Computed values

Experiment gives Ti (Im-3m) a volume of 17.68 Å³/atom (298 K, diffraction). We ran DFT-PBE on β-titanium and found that its average volume per atom is 17.2 A^3/atom.
When SrPbZr2O6 (space group Pmm2) (+0.5% uniaxial strain along [010]) is calculated with SevenNet-l3i5 (machine-learned potential), the average volume per atom is 15.1 A^3/atom.